When HBr phase III [Cmc21] (at 1 GPa) is calculated with GLLB-SC, the calculated band gap is 7.65 eV.
When HgBe3S2Se2 [Pmm2] is calculated with PBE0, the calculated band gap is 3.17 eV.
When HfSn2S4Se2 [Cm] (-1.2% biaxial strain in the (001) plane) is calculated with HSE06+D3(BJ), the calculated band gap is 1.09 eV.
When Li4AuNI2 [Immm] is calculated with r²SCAN, the calculated band gap is 1.16 eV.
In the lab, BaTiO3 (perovskite, P4mm) shows a band gap of 3.3 eV (approximate). We ran GW (G0W0@PBEsol) on BaTiO3 [C2221] and found that its calculated band gap is 3.71 eV.
When PdO2 [Pa-3] is calculated with HSE12, the calculated band gap is 0.00 eV.
We ran r2SCAN+D3(BJ)-ATM on Rb2AgAsF6 [Fm-3m] (on the lattice of Rb2NaAsF6) and found that its calculated band gap is 2.56 eV.
When HfNbN2 [P-3m1] is calculated with optB88-vdW, the calculated band gap is 0.00 eV.
When LiNaMoSe4 [I-4] is calculated with r2SCAN+rVV10, the calculated band gap is 1.30 eV.
Experimentally, Bi2Te2S (R-3m) has a band gap of 0.22 eV (polycrystal, from the Seebeck coefficient against temperature). When tetradymite (Bi2Te2S) [R-3m] is calculated with TM, the calculated band gap is 0.43 eV.
We ran HSE06 on YGaCO [R-3m] (-4.5% uniaxial strain along [1-100]) and found that its calculated band gap is 1.19 eV.
We ran GW (G0W0@HSE06) on SrScAgS3 [Cmcm] (on the lattice of SrScAgSe3) and found that its calculated band gap is 3.08 eV.
When PbSnSeS [C2/m] is calculated with PBEsol, the calculated band gap is 0.00 eV.
We ran HSE06 on Pd7In [I4/mmm] (+1% uniaxial strain along [100]) and found that its calculated band gap is 0.00 eV.
We ran mBJ on HgCd3Se4 [P-43m] (on the lattice of HgZn3Se4) and found that its calculated band gap is 1.62 eV.
When ZnV2O6 (C2/m) is measured, the band gap is 2.09 eV (powder, diffuse reflectance). We ran HSE06 on ZnV2O6 [C2] (remark: doubtful: a label or description may not fit the structure that was computed) and found that its calculated band gap is 4.11 eV.
When B4P3Sb [P3m1] (+1% uniaxial strain along [1-100]) is calculated with GFN1-xTB (tight binding), the calculated band gap is 1.23 eV.
Experimentally, AlN (F-43m) has a band gap of 5.34 eV (zincblende). When AlN [F-43m] is calculated with DD-RSH-CAM, the calculated band gap is 5.45 eV.
We ran HSE06 on Sr2AuBiO6 [C2/m] and found that its calculated band gap is 2.96 eV.
Experiment gives unstrained SnS2 (CdI2 type, P-3m1) a band gap of 2.22 eV (single crystal, 300 K, indirect, allowed transitions, optical absorption). We ran LDA on SnS2 [Fd-3m] (-3.6% uniaxial strain along [001], other dimensions held) and found that its calculated band gap is 0.69 eV.
We ran LDA (VWN) on ScHfN [P-6m2] and found that its calculated band gap is 0.00 eV.
We ran LDA on KAgCu2Br4 [I222] and found that its calculated band gap is 1.56 eV.
When LaTaO4 [Cmc21] (-3% biaxial strain in the (100) plane) is calculated with SG4, the calculated band gap is 2.97 eV.
When Mg3BN3 [P63/mmc] (-2% biaxial strain in the (0001) plane) is calculated with revM06, the calculated band gap is 4.57 eV.